Experimentally, Si0.5Ge0.5 (alloy, amorphous) has an optical gap of 1.43 eV (film, hydrogenated a-Si,Ge:H, about 50 at.% Ge, magnetron sputtered, Tauc plot). Calculations on the (100) surface plane of orthorhombic SiGe (Iba2, No. 45) (6.8 Å film, hydrogen-capped) with DFT (LDA) yield a calculated bandgap of 0.60 eV. With DFT (LDA), we obtain for CdGeFe4O8 (F-43m) a calculated bandgap of 0.00 eV. In the lab, bulk TiN (rock-salt (B1), Fm-3m) shows a band gap of 0 eV (a metal, no gap). With DFT-PBE, we obtain for the (001) surface plane of δ-TiN (4.3 Å film) a calculated bandgap of 0.00 eV. With HSE06@PBE, we obtain for the (11-20) surface plane of trigonal InGa<sub>3</sub>P<sub>4</sub> (P3m1, No. 156) (5.9 Å film) a calculated bandgap of 1.79 eV. Experimentally, bulk Li2GeO3 (Cmc21) has an optical gap of 6.0 eV. With HSE06@PBE, we obtain for the (100) surface plane of orthorhombic Li<sub>2</sub>GeO<sub>3</sub> (Cmc2<sub>1</sub>, No. 36) (9.6 Å film) a calculated bandgap of 5.57 eV. With HSE06@PBE, we obtain for the (001) surface plane of scheelite-type BiAsO<sub>4</sub> (5.9 Å film) a calculated bandgap of 3.90 eV. Calculations on the (11-20) surface plane of rhombohedral WTiC<sub>2</sub> (R-3m, No. 166) (7.6 Å film) with DFT-PBEsol yield a calculated bandgap of 0.00 eV. With DFT-PBEsol, we obtain for the (11-20) surface plane of hexagonal WN (P6<sub>3</sub>mc, No. 186) (4.3 Å film) a calculated bandgap of 0.00 eV. With DFT-r2SCAN, we obtain for rhombohedral MgZnGe<sub>2</sub>O<sub>6</sub> (R3, No. 146) a calculated bandgap of 3.36 eV. With DFT (LDA), we obtain for NbMoS4 (Pmma) a calculated bandgap of 0.00 eV. With DFT-PBEsol, we obtain for hexagonal InCu<sub>2</sub>Sb (P-6m2, No. 187) a calculated bandgap of 0.00 eV. With LDA (VWN), we obtain for a film with its surfaces parallel to the (101) planes of TiH<sub>2</sub> (about 8 Å thick, with O for the outermost H) a calculated bandgap of 0.00 eV. Calculations on the (11-20) surface plane of rhombohedral HgZnSe<sub>2</sub> (R3m, No. 160) (6.2 Å film) with DFT-HSE06 yield a calculated bandgap of 2.04 eV. Calculations on the (11-20) surface of MgHgSeTe (R3m) (8.9 Å film) with DFT-r2SCAN yield a calculated bandgap of 1.61 eV. As measured, Al0.5In0.5N (alloy, wurtzite, P63mc) has an optical gap of 2.56 eV (film, sputtered on sapphire, degenerate n-type 10^20-10^21 cm-3, Burstein-Moss shifted). With DFT-r2SCAN, we obtain for AlInN2 (R3m) a calculated bandgap of 1.24 eV. With DFT-HSE06, we obtain for an atomically thin sheet of Sn<sub>3</sub>H (with Cl for the outermost H) (remark: doubtful: the step to a band edge, which was taken from another method's bands, may not hold here) a calculated bandgap of 0.00 eV. In the lab, bulk AlN (adamantine, P63mc) shows a band gap of 6.2 eV (300 K). Calculations on the (10-10) surface of wurtzite AlN (P63mc) (10.8 Å film) with HSEsol yield a calculated bandgap of 3.79 eV. Calculations on LiAlO2 (P41212) with PBE0@PBE yield a calculated bandgap of 7.21 eV. With MS2, we obtain for orthorhombic CsRbSiBrI<sub>5</sub> (Imm2, No. 44) a calculated bandgap of 0.58 eV. With PBE0, we obtain for an atomically thin sheet of trigonal In<sub>2</sub>SeS (P-3m1, No. 164) (1 layer) a calculated bandgap of 3.25 eV. Calculations on the (11-20) surface plane of rhombohedral BaAg<sub>2</sub>Ga (R-3m, No. 166) (9.1 Å film) with DFT-PBEsol yield a calculated bandgap of 0.00 eV. Calculations on a sheet of Mo4Te3SSe4 with DFT-PBEsol yield a calculated bandgap of 1.36 eV. Calculations on trigonal Pd<sub>5</sub>Ni (P-3m1, No. 164) with WC yield a calculated bandgap of 0.00 eV. Experiment gives HgS (F-43m) an optical gap of 0.54 eV (film, absorption edge from transmission and reflection). With DFT-HSE06, we obtain for the (110) surface plane of beta-HgS (F-43m, No. 216) (12.5 Å film) a calculated bandgap of 1.25 eV.